Calculated properties

[r2SCAN with spin–orbit coupling] Cu2InGaTe4 in I-4, tetragonal: r2SCAN band gap with spin-orbit coupling = 0.47 eV [measured: Cu2InGaTe4 (alloy, I-42d): band gap = 1.27 eV (film, optical absorption)]
[r²SCAN] CuAlSeS in Cc, monoclinic: shear modulus = 34.8 GPa, elastic modulus = 91.1 GPa, Poisson ratio = 0.31, mass per unit volume = 4.20 g/cm^3, bulk modulus = 79.5 GPa, universal anisotropy index (5G_V/GR + KV/KR − 6) = 0.78
[r²SCAN] Hf5VFe4 in P4/mmm, tetragonal: mean Bader charge on hafnium atoms = 1.16 e, mean Bader charge on vanadium atoms = -0.46 e, mean Bader charge on iron atoms = -1.33 e
[r²SCAN] Ho2SbO2 in I4/mmm, tetragonal, 121Sb Mössbauer parameters: isomeric shift of Sb referred to InSb = -0.48 mm/s, nuclear quadrupole coupling constant of antimony = 16.42 mm/s, Sb-site Vzz = -37.4 ×10²¹ V/m², EFG asymmetry (Sb) = 0.00
[r²SCAN] Cu2Cr3TaS8 in Pm, monoclinic: max. atomic-sphere spin moment ms = 2.66 Bohr magnetons
[r2SCAN+rVV10] Ba2RhAs in Amm2, orthorhombic: (ρλ)_max (worst transport axis) = 212 ×10⁻¹⁶ Ω m²
[HSE06] Tl4Tb3YS8 in R-3m, rhombohedral (remark: 4f levels left out): calculated E_gap with SO coupling = 1.97 eV
[r²SCAN] Zn2InGa in Cmcm, orthorhombic: plasma frequency = 8.76 eV, vF,rms = 13.2 ×10⁵ m/s, ρλ = 8.80 ×10⁻¹⁶ Ω m², minimum unscreened plasma frequency = 7.49 eV, plasma frequency along the direction where it is highest = 9.54 eV, figure of merit ρλ along the optimal transport axis = 7.68 ×10⁻¹⁶ Ω m²
[r²SCAN] CeAg2ZnF8 in P-1, triclinic: average Bader volume of Ag = 19.0 Å³, average Bader volume of Ce = 14.9 Å³, average Bader volume of Zn = 10.6 Å³, average Bader volume of F = 13.5 Å³
[r2SCAN+rVV10] La3YSb2 in Ibam, orthorhombic: size of the spin moment per lanthanum atom with spin-orbit interaction included = 0.21 Bohr magnetons, total spin magnetic moment with spin-orbit coupling = 1.40 μB per formula unit
[r2SCAN+rVV10] C16H15NO2 in P-1: hole mass mh at 6 degrees from [011] = 2.9 m_0, effective mass of holes at 25° to the bc-plane normal = 18 m_0, hole mass mh at 7 degrees from [11−1] = 32 m_0
[r²SCAN] Ca3Pt2Ga2 in Pbcm, orthorhombic: N(EF) with SOC = 0.39 per eV per atom
[r2SCAN+rVV10] LiInHfCl6 in P-31c, trigonal: minimum Hf–Cl interatomic distance = 2.46 angstrom, minimum Li–Cl interatomic distance = 2.54 angstrom, minimum In–Cl interatomic distance = 3.11 angstrom
[r²SCAN] Ti2CuZn3 in Fmmm: 3d orbital population per Ti atom (occupied states) = 3.2, occupied Ti 3d band centre relative to EF = -1.59 eV, 3d orbital population per Cu atom (occupied states) = 9.7, occupied Cu 3d band centre relative to EF = -3.31 eV, 3d orbital population per Zn atom (occupied states) = 9.9, occupied Zn 3d band centre relative to EF = -7.42 eV
[r²SCAN] Ca5Pd2Au2 in Cmce: volume = 25 Å³/atom
[r2SCAN+rVV10] BaSbI in Cmcm: Sb quadrupolar coupling magnitude = 707 MHz, highest NQR transition frequency for Sb = 212 MHz, I-site Vzz = -6.69 ×10²¹ V/m², EFG asymmetry (I) = 0.17, I quadrupolar coupling magnitude = 111 MHz, highest NQR transition frequency for I = 33.2 MHz
[r2SCAN+U] AgNpBr5 in C2/c, monoclinic: minimum Ag–Br interatomic distance = 2.63 angstrom, minimum Np–Br interatomic distance = 2.73 angstrom
[r²SCAN] Hf2GaAs3 in P-4m2, tetragonal: ε2 at 3 eV excluding the intraband (Drude) term = 17, ε2 at 5 eV excluding the intraband (Drude) term = 15
[r²SCAN] UBC in Cmcm, orthorhombic: mean Bader charge on uranium atoms = 1.86 e, mean Bader charge on boron atoms = 0.10 e, mean Bader charge on carbon atoms = -1.97 e
[r2SCAN+rVV10] Cs2(C6HO4Cl2)2(C6H2O4Cl2)·6H2O in P-1, triclinic: ΔE(VB1–VB2) = 0.05 eV
[r²SCAN] Ta3Mo2Pd in P4/mmm, tetragonal: unscreened free-carrier plasma energy ħω_p = 4.60 eV, lowest bare plasma energy over all polarisations = 4.46 eV, lowest plasmon excitation energy = 14.83 eV, solar absorptance αs (opaque) = 39 %, VLT (10 nm film) = 13 %, bandwidth of hyperbolic dispersion = 0.00 eV
[r²SCAN] Fe2RhPd2 in C2/m, monoclinic: volume = 14 Å³/atom
[r2SCAN+rVV10] LiSeH·H2O in C2/m, monoclinic: 2p orbital population per O atom (occupied states) = 5.0, occupied O 2p band centre relative to the VBM = -5.37 eV, 1s orbital population per H atom (occupied states) = 0.5, occupied H 1s band centre relative to the VBM = -6.16 eV, 4p orbital population per Se atom (occupied states) = 4.8, occupied Se 4p band centre relative to the VBM = -1.21 eV
[r2SCAN+rVV10] Pt2Bi2Te in P21/m: intensity reflection coefficient at 450 nm = 56 %, intensity reflection coefficient at 550 nm = 56 %, intensity reflection coefficient at 633 nm = 59 %, intensity reflection coefficient at 650 nm = 59 %